First-principles data

Crystal, Space group, Theory, Volume [Å³ per atom], measured
Li, "Fm-3m, No. 225", MEAM (force field), 21, volume 21.35 Å³/atom (diffraction)